Calculated properties

[r2SCAN+D3(BJ)] In2Al3As5 (No. 160): hole effective mass (harmonic mean over directions) = 0.207 m₀
[PBE0] boron nitride (BN) (No. 216), +2% biaxial strain in the (001) plane: calculated electronic band gap = 6.07 eV; vs expt.: unstrained BN (cubic, F-43m): band gap = 6.1 eV
[DFT-LDA] NaAgSe (No. 129), +1.5% biaxial strain in the (001) plane: length of lattice vector a = 4.193 angstrom, c-axis lattice parameter = 6.996 angstrom, density = 5.667 g/cc, average nearest-neighbor distance = 2.781 angstrom, shortest bond length from Ag to its first coordination sphere = 2.725 angstrom, maximum distance from Ag to its first-shell neighbors = 3.159 angstrom
[PET-OMat-S (machine-learned potential)] IrNi3Ge2Si2 (No. 6), +4.5% biaxial strain in the (100) plane, other dimensions held: E_strain = 47.15 meV per atom, average in-plane normal stress (+ tensile, − compressive) = 10.94 GPa
[r2SCAN meta-GGA] rock-salt barium sulphide: average high-frequency dielectric constant = 4.377, n_avg (long-wavelength limit, mean over directions) = 2.092, linear birefringence (e-ray index minus o-ray index) = 0.000; vs expt.: electronic permittivity = 4.64 (rock-salt), refractive index = 2.155 (B1, rock salt, at 589 nm)
[DFT (PBEsol)] Sc3InN4 (No. 166): calculated electronic band gap = 0.60 eV
[DFT (PBEsol)] VAu4 (No. 87), -2.4% biaxial strain in the (110) plane: average DOS within approximately ±0.2 eV of the Fermi level = 0.973 states/eV per atom, spin polarisation near the Fermi level = 71.20 %, maximum spin magnetic moment on a single atom = 1.807 μB; vs expt.: unstrained VAu4 (I4/m): ordered moment = 1 μB (for V, pulsed-field magnetization)
[DFT (PBEsol)] AgCuBr2 (No. 156): frequency of the lowest Γ-point optical mode (negative values denote imaginary frequencies) = 22.99 cm-1
[rSCAN] Ge3Sn3N8 (No. 166), -1% biaxial strain in the (11-20) plane: electron band mass = 0.17 m₀
[WC] MgMn (No. 221), on the lattice of LiMg (remark: without LO-TO splitting): highest-frequency Γ mode without LO–TO splitting = 208 cm-1
[DFT (PBE)] beta-NaFeO2-type zinc germanium dinitride, +0.5% biaxial strain in the (001) plane: length of lattice vector a = 5.546 angstrom, unit-cell edge length b = 6.532 angstrom, c-axis lattice parameter = 5.241 angstrom, density = 5.808 g/cc, average nearest-neighbor distance = 1.930 angstrom, shortest bond length from N to its first coordination sphere = 1.885 angstrom; vs expt.: ZnGeN2 (Pna21): a = 5.454, b = 6.441, c = 5.194 Å (diffraction, on the paper's own axes)
[r2SCAN meta-GGA] anatase-type SnO2 (I41/amd) (remark: doubtful): hole effective mass (harmonic mean over directions) = 3.293 m₀
[DFT (PBE)] ScBiSb2Se2Te4, sheet, +3% uniaxial strain along a shortest lattice vector: length of lattice vector a = 4.315 angstrom, unit-cell edge length b = 7.352 angstrom, average nearest-neighbor distance = 2.858 angstrom, thickness t measured between outermost atomic centres = 7.054 angstrom, shortest bond length from Se to its first coordination sphere = 2.703 angstrom, maximum distance from Se to its first-shell neighbors = 3.366 angstrom
[r2SCAN meta-GGA] Ti4Co7Ge3Si3 (No. 160), -3% biaxial strain in the (0001) plane, other dimensions held: average in-plane normal stress (+ tensile, − compressive) = -17.20 GPa
[PBE+D3(BJ)] MoSeTe (No. 187), +1.5% biaxial strain in the (0001) plane: calculated Eg (direct) = 0.539 eV
[DFT (PBE)] LuGa3Te4 (No. 97): heat of formation = -0.38 eV/atom